Within r2SCAN, Cd₄SnSe₄Te (R3m, rhombohedral) (remark: doubtful: it includes the strain energy of another functional's geometry) is found to have a formation energy from the elements of -0.55 eV per atom.

ordered Ga₀.₅Al₀.₅N (Cm, monoclinic) ((001)-plane biaxial strain: -2%) was studied in SevenNet-l3i5+D3(BJ) (machine-learned potential), where its cell volume per atom equals 10.7 Å3/atom.

ordered AuBr₀.₅I₀.₅ (Amm2, orthorhombic) ((010)-plane biaxial strain: +2%) was studied in PBE+D3(BJ), where its lattice parameter a equals 3.880 Å, its length of lattice vector b equals 6.950 Å, its cell length c equals 8.589 Å, its density ρ equals 8.614 g/cm³, its mean nearest-neighbor separation equals 2.636 Å and its shortest bond length from I to its first coordination sphere equals 2.693 Å.

HfSi3C4 (P3m1) was studied in PBEsol, where its density ρ equals 5.527 g/cm³, its mean nearest-neighbor separation equals 1.936 Å, its lattice parameter a equals 3.180 Å, its cell length c equals 21.32 Å and its Hf-site bond length averaged over the 4 nearest neighbours equals 2.102 Å.

Hf₆C₅ (C2/m, monoclinic) was studied in PET-OMat-S (machine-learned potential), where its bulk modulus B0 equals 204 GPa.

γ-Si3N4 (Fd-3m) was studied in PBEsol (remark: without LO-TO splitting), where its highest-frequency Γ mode without LO–TO splitting equals 953 cm^-1. Measurements on Si3N4 (beta, P63/m) find a highest zone-centre phonon of 1045 cm⁻¹ (ceramic, 300 K, micro-Raman).

Within LAK, tungsten trioxide (Pm-3m, cubic) ((001)-plane biaxial strain: +3%) (remark: without LO-TO splitting) is found to have a highest-frequency Γ mode without LO–TO splitting of 574 cm^-1.

Within LDA, PbCdSe₂ (R3m, rhombohedral) is found to have an electron effective mass of 0.23 m0.

Within MEAM (force field), B2 LiMg (Pm-3m, cubic) (external pressure of 6 GPa) (remark: without LO-TO splitting) is found to have a highest-frequency Γ mode without LO–TO splitting of 296 cm^-1.

Li₂CaMgP₂O₈ (P-3, trigonal) was studied in PBE, where its lowest zone-center optical phonon frequency (negative if imaginary) equals -54.58 cm^-1.

FeTaS₄ (P-6m2, hexagonal) ((0001)-plane biaxial strain: -1.5%) was studied in PBE+D3(BJ), where its lattice parameter a equals 3.184 Å, its cell length c equals 11.54 Å, its density ρ equals 5.986 g/cm³, its mean nearest-neighbor separation equals 2.357 Å, its shortest bond length from Ta to its first coordination sphere equals 2.442 Å and its maximum first-shell Ta–neighbour separation r_max equals 2.442 Å.

Within HSE06, FeSi-type RuSi (P213) is found to have a computed Eg (direct) of 0.958 eV. Experiment gives it a band gap of 0.31 eV (activated resistivity).

Li₂Zn₂AlSb (R3m, rhombohedral) was studied in MACE-MPA-0 (machine-learned potential) (remark: without LO-TO splitting), where its highest-frequency Γ mode without LO–TO splitting equals 311 cm^-1.

TiWCo₆ (P4/mmm, tetragonal) ((001)-plane biaxial strain: +1.5%) was studied in PET-OMat-S (machine-learned potential), where its strain energy Es equals 4.663 meV atom⁻¹ and its average of the two in-plane principal stresses (tension taken as positive) equals 4.244 GPa.

Mg₃Cd₂Zn₃O₈ (P3m1, trigonal) (uniaxial [1-100] strain of -1.5%) was studied in PBE, where its mean transverse normal strain equals 0.505 %.

Within PET-OMat-S (machine-learned potential), ordered In₀.₆₂₅Al₀.₃₇₅N (C2/m, monoclinic) (ordered C2/m structure with 50% unlike-atom pairs) is found to have a cell volume per atom of 11.3 Å3/atom.